First-principles data

Mn3Ge (I4/mmm, no. 139) (-1% equibiaxial strain in (100)) was studied in DFT-PBEsol (remark: not the ground state), where its net magnetization equals 1.16 Bohr magnetons per atom. In the lab, unstrained Mn3Ge (D0_22, I4/mmm) shows a saturation moment per atom of 0.23 μB (298 K, composition Mn3.4Ge).

Within DFT (LDA), TiAgF6 (P-1, no. 2) is found to have a net magnetization of 0.12 Bohr magnetons per atom.

Within BEEF-vdW, VTe2 (P63mc, no. 186) is found to have a net magnetization of 0.40 Bohr magnetons per atom.

Within DFT (LDA), MnRhPtAl (F-43m, no. 216) is found to have a net magnetization of 1.10 Bohr magnetons per atom.

Fe3Se4 (Fd-3m) (at 5 GPa) was studied in DFT (LDA) (remark: doubtful), where its net magnetization equals 0.15 Bohr magnetons per atom. Experiment gives Fe3Se4 (C2/m) at ambient pressure a saturation moment per atom of 0.1286 μB (powder, experimental value quoted from Lambert-Andron 1969).

Within DFT (LDA), TiSTe (P-6m2, no. 187) (at p = 6 GPa) is found to have a net magnetization of 0.00 Bohr magnetons per atom.

Co5NiAl2 (I4/mmm, no. 139) was studied in DFT-HSE06, where its net magnetization equals 1.05 Bohr magnetons per atom.

Within rSCAN, Co4N (Pm-3m, no. 221) ([111] axis strained uniaxially by -2%) is found to have a net magnetization of 1.34 Bohr magnetons per atom.

Within DFT-PBEsol, ZrFePt2 (C2/m, no. 12) is found to have a net magnetization of 0.47 Bohr magnetons per atom.

IrPt2Ni (Pmmm) was studied in DFT (LDA), where its net magnetization equals 0.00 Bohr magnetons per atom.

Within DFT-r2SCAN, Sc2MnCo2Sn (P-3m1, no. 164) is found to have a net magnetization of 0.82 Bohr magnetons per atom.

FeCl4 (Cmmm, no. 65) was studied in rev-vdW-DF2, where its net magnetization equals 0.00 Bohr magnetons per atom.